DFT results

r2SCAN predicts that Co₃GaRh₁₂ (space group Im3̄m, cubic) has a formation energy of -0.06 eV/atom.
HSE06, as a correction to r²SCAN+rVV10 gives the Al₂CuF₁₅In₂ (111̄) surface (space group P1̄, triclinic) (remark: a learned potential puts a cut that couldn't be used 0.09 J/m² lower) an IP (HSE06) of 12.21 eV and a HSE06 electron affinity of the most stable surface of 8.51 eV.
HSE06 gives a neutral O vacancy in WTeO6 (space group R-3) a net magnetic moment of the vacancy supercell relative to the pristine supercell of 0.00 Bohr magnetons.
r2SCAN gives B₄C₂CaTh (space group R3̄m, rhombohedral) a formation energy of -0.45 eV/atom.
DD-r²SCANH with spin-orbit coupling gives MgSSeZn (space group P3m1, trigonal) a calculated band gap of 3.68 eV.
r²SCAN+rVV10 predicts that Cl₂HfI (space group Pmmn, orthorhombic) has a total magnetic moment per atom of 0.00 μB/atom.
r2SCAN predicts that LaO₆SbTi (space group P2/c, monoclinic) has a calculated band gap of 3.91 eV.
a calculation of Ce³⁺'s light (r²SCAN+U ΔSCF and a learned potential's force constants) predicts that Cs₂F₅GdHNa (space group Amm2, orthorhombic) (site: Gd1) has a width of each of the two Ce³⁺ emission bands at 300 K of 342 meV.
r2SCAN gives CaO₃Ta (space group Pnma, orthorhombic) a bulk modulus of 185 GPa.
r2SCAN predicts that Mg₂NiRhSb₂ (space group P4̄m2, tetragonal) has a bulk modulus of 99 GPa.
r²SCAN+rVV10 predicts that Zn3BeTe4 (space group Pmn21) has a bulk modulus of 54 GPa.
r2SCAN gives Mg4ZnO5 (space group Cmmm) a volume of 9.3 Å³ per atom.
r²SCAN+rVV10 predicts that the AuCs₂ (112̄3) surface (space group P6₃/mmc, hexagonal) (remark: perhaps lowered by a distortion) has a surface energy of 0.06 J m-2.
r2SCAN predicts that HfO₄Zr (space group P2₁, monoclinic) has a theoretical density of 8.20 g/cc, a decomposition energy (negative if stable) of 19 meV atom⁻¹ and a cohesive energy of 7.66 eV/atom.
r2SCAN gives MgP₂ (space group P4₁2₁2, tetragonal) a formation energy of -0.48 eV/atom.
PBEsol gives O₆RbTi₂Y (space group P4/mmm, tetragonal) a formation energy of -3.11 eV/atom.